Computed values

Task: estimate the r2SCANh result for chalcopyrite magnesium germanium arsenide.
Answer: electronic permittivity 9.30, lowest optical vibration at Γ 79 cm⁻¹ and highest vibration at Γ, with the longitudinal shift 328 cm⁻¹

Q: What does HSE06 give for BaCd2O3 (Immm)?
A: The formation energy is -1.56 eV/atom.

Task: estimate the r2SCAN+rVV10 result for Mg<sub>2</sub>ZnO<sub>3</sub> (P-3m1, #164).
Answer: lattice thermal conductivity in its best direction at 300 K by the Boltzmann equation in r2SCAN 15.66 W/(m K) and rise in the lattice thermal conductivity in r2SCAN with dispersion forces at 300 K with one isotope of each element 4.1 %

Q: What does r2SCAN, from the optical spectrum give for Mg<sub>2</sub>PdIn<sub>2</sub> (I4/mmm, #139)?
A: The plasma energy of the free electrons is 8.04 eV.

Task: estimate the r2SCAN result for L12 TiIr<sub>3</sub>.
Answer: root-mean-square Fermi velocity 5.28 10⁵ m/s, plasma frequency along a 5.88 eV, plasma frequency along b 5.88 eV and plasma frequency along c 5.88 eV

Q: What does r2SCAN+rVV10 give for CdI2-type zirconium ditelluride?
A: The shear modulus is 20 GPa and the Young's modulus is 49 GPa.

Task: estimate the r2SCAN result for delta-tantalum nitride.
Answer: mean absorption of a small sphere in water from 700 to 1350 nm 0.42 μm² per μm³ and mean absorption of a small sphere in water from 400 to 700 nm 6.1 μm² per μm³

Q: What does r2SCAN give for SrCa2UN4 (Fmm2)?
A: The bulk modulus is 101 GPa.

Q: What does r2SCAN give for Hf<sub>6</sub>ON<sub>2</sub> (P-31m, #162)?
A: The density is 13.46 g/cm³, the energy above competing phases is 44 meV/atom, the cohesive energy is 7.14 eV/atom and the states at Fermi level is 0.65 per eV per atom.

Task: estimate the r2SCAN+rVV10 result for Ba<sub>4</sub>Au<sub>3</sub>Ga (Pmm2, #25).
Answer: magnetic moment 0.00 μB/atom

Task: estimate the r2SCANh result for Bi2Te2O5(TeO3)2 (P21/c).
Answer: volume 15.6 Å³/atom
In experiments on Bi2Te2O5(TeO3)2 (P21/c), the volume is 15.40 Å³/atom (diffraction).

Task: estimate the r2SCAN result for the (11-20) surface of Y3NiZn3Ge2 (P-62m) (no spin).
Answer: surface energy 1.29 J/m2